Computed values

NbCo₂Cu in Fm-3m, cell parameters taken from NbCo₂Al by HSE03 (remark: doubtful) -> lowest optical phonon at the zone centre (negative if imaginary) 188.9 cm⁻¹
AgSnSb in F-43m, uniaxial [001] strain of +1.5% by vdW-DF2 -> energy relative to the unstrained cell 0.749 meV/atom, uniaxial stress, positive in tension 0.593 GPa
SnSi4Ge3C2 in Imm2 by DFT-r2SCAN -> density of states within about 0.4 eV of the Fermi level 0.128 states/eV per atom, highest zone-centre vibration of the computed cell 716.4 cm⁻¹, energy of mixing from SnSi4Ge5 and SnSi4C5 in the Imm2 structure 291.6 meV/atom
Ge3Ga3Sb3SeS2 in P31m by r²SCAN+D3(BJ) -> highest zone-centre vibration of the computed cell 301.8 cm⁻¹, energy of mixing from GeGaSbSe and GeGaSbS in the P3m1 structure -1.438 meV/atom
TeSe₃O₈ in Ama2, uniaxial [010] strain of -1% by r²SCAN+D3(BJ) -> longest distance from Se to its first shell of neighbours 1.811 Å, mean transverse strain 0.240 %
Na₂AgCl₃ in Immm by PBE0 -> calculated smallest direct gap 5.253 eV, shear modulus (Hill average) 12.67 GPa, Young's modulus (Hill average) 33.31 GPa, Poisson's ratio (Hill average) 0.315, longitudinal speed of sound in a polycrystal 3.809 km/s, transverse speed of sound in a polycrystal 1.981 km/s
HfNb₃C₄ in Pm-3m by DFT-r2SCAN -> lowest optical phonon at the zone centre (negative if imaginary) 183.8 cm⁻¹
CaAl₂O₄ in P2₁/m, -1.6% biaxial strain parallel to (001) by DFT-PBEsol -> volume 10 Å³ per atom [observed: unstrained CaAl2O4 (P21/c): volume 12.73 Å³/atom (diffraction)]
ZrTiSn₂C₄ in P3m1 by HSE12s -> volume 15 Å³ per atom
YTlSe₃ in R3m by MACE-MPA-0+D3(BJ) (machine-learned potential) -> energy of formation -1.0 eV per atom
TiAs in P-6m2, -3% biaxial strain parallel to (0001) by TPSS -> volume 17 Å³ per atom
Mg₂ZnP₂ in P3m1 by PBEsol on HSE06 bands + spin-orbit coupling -> electron mobility at 300 K (mean over directions) 189.9 cm²/(V s), electron mobility at 300 K (in the basal plane) 191.1 cm²/(V s), electron mobility at 300 K (along c) 187.4 cm²/(V s), hole mobility at 300 K (mean over directions) 69.63 cm²/(V s), hole mobility at 300 K (in the basal plane) 32.09 cm²/(V s), hole mobility at 300 K (along c) 144.7 cm²/(V s)